Computed values

* RuPt (space group P-6m2, no. 187), -3% biaxial strain in the (11-20) plane: PET-OMat-S (machine-learned potential) strain-induced change in total energy 30.06 meV/atom, mean in-plane stress σ∥ (positive = tensile) -10.60 GPa
* Ce₃ZrO₈ (space group C2/c, no. 15): DFT (PBEsol) (remark: doubtful) hole conductivity effective mass (directional harmonic mean) 1.874 m_e
* zinc blende CdTe, +1.2% uniaxial strain along [110]: bond-order (force field) strain-induced change in total energy 0.655 meV/atom, uniaxial normal stress (compression negative) 0.509 GPa
* spinel CdIn2O4 (space group Fd-3m), -1% biaxial strain in the (110) plane: HSE06@PBE computed min. direct gap 2.399 eV
* pyrite-type CdSe₂: DFT (PBE) computed min. direct gap 0.945 eV
* 2H-CuScO2 (space group P63/mmc): DFT (PBEsol) atomic volume 12.6 Å3/atom; vs measured: volume 12.78 Å³/atom (200 K, diffraction)
* MgZnO2 (space group P-4m2), -1.6% biaxial strain in the (110) plane: WC conduction-band effective mass 0.25 m_e
* SnCdTiTe4 (space group R3m): rVV10 formation enthalpy -0.33 eV atom⁻¹
* Fe₂CoPdNi₄ (space group Pmmm, no. 47): SevenNet-0 (machine-learned potential) formation enthalpy 0.01 eV atom⁻¹
* SnGe3 (space group P-3m1): PET-OMAD-S (machine-learned potential) frequency of the lowest Γ-point optical mode (negative values denote imaginary frequencies) 28.03 cm⁻¹
* ordered Mg₀.₅Zn₀.₅Cl₂ (space group P-4m2, no. 115): DFT-LDA computed min. direct gap 3.860 eV
* MgCdGe₂O₆ (space group R3, no. 146): DFT-LDA atomic volume 10.4 Å3/atom